DFT results

formula & symmetry & system & theory & remark & result & lab value \\
\hline
TaNbMo2Al12 & Pmmm & -1.5% biaxial strain in the (001) plane & DFT-PBEsol & - & V/N 14.9 A^3/atom & - \\
LiRhZn2 & Fm-3m & - & WC & - & ΔE$_{f}$ -0.39 eV per atom & - \\
ordered Mg$_{0.25}$Zn$_{0.75}$O & P3m1 & -2% uniaxial strain parallel to [0001] & DFT-PBEsol & doubtful: the differences between the cells may be largely numerical noise or rounding & orientationally averaged effective hole mass (harmonic average) 0.618 m₀ & - \\
WS3 & Pm-3m & - & DFT-PBEsol & - & mass per unit volume 4.662 g/cc; mean nearest-neighbour distance 2.319 Å; a-axis length 4.638 Å; average distance from the S site to its 2 nearest neighbors 2.319 Å & - \\
CsTlBr2 & P-3m1 & - & DFT-PBE & - & a-axis length 4.892 Å; unit cell dimension c 8.551 Å; mass per unit volume 4.658 g/cc; mean nearest-neighbour distance 3.491 Å & - \\
diamond cubic Si & Fd$\bar{3}$m & - & PBE0 & - & theoretical electronic band gap 2.02 eV & band gap 1.14 eV (undoped) \\
scheelite-type GeHfO$_{4}$ & - & -1% uniaxial strain parallel to [100] & RPBE & doubtful & orientationally averaged effective hole mass (harmonic average) 1.408 m₀ & - \\
AlNbO$_{6}$Sr$_{2}$ & P4/mmm & - & PBE+rVV10L & doubtful: it includes the strain energy of another functional's geometry & ΔE$_{f}$ -2.98 eV per atom & - \\
B4 OZn & - & strained +3.6% in shear between [1$\bar{1}$00] and [0001] & Tersoff (force field) & - & total energy per atom referenced to zero strain 1.983 meV/atom; shear stress τ 1.429 GPa & - \\
Ag$_{2}$AuIn$_{3}$ & Amm2 & uniaxial ε_[100] = +2%, ε$_{⊥}$ = 0 & SevenNet-0 (machine-learned potential) & - & total energy per atom referenced to zero strain 2.668 meV/atom; longitudinal stress in uniaxial tension (+) or compression (−) 1.921 GPa & - \\
Co$_{6}$Fe$_{2}$NiSi$_{3}$ & I4/mmm & -2% uniaxial strain parallel to [100] & MACE-MPA-0 (machine-learned potential) & - & V/N 10.9 A^3/atom & - \\
14H-SiC & P3m1 & +0.8% biaxial strain in the (0001) plane & Tersoff (force field) & - & V/N 10.2 A^3/atom & unstrained SiC (P3m1): volume 10.35 Å³/atom (diffraction) \\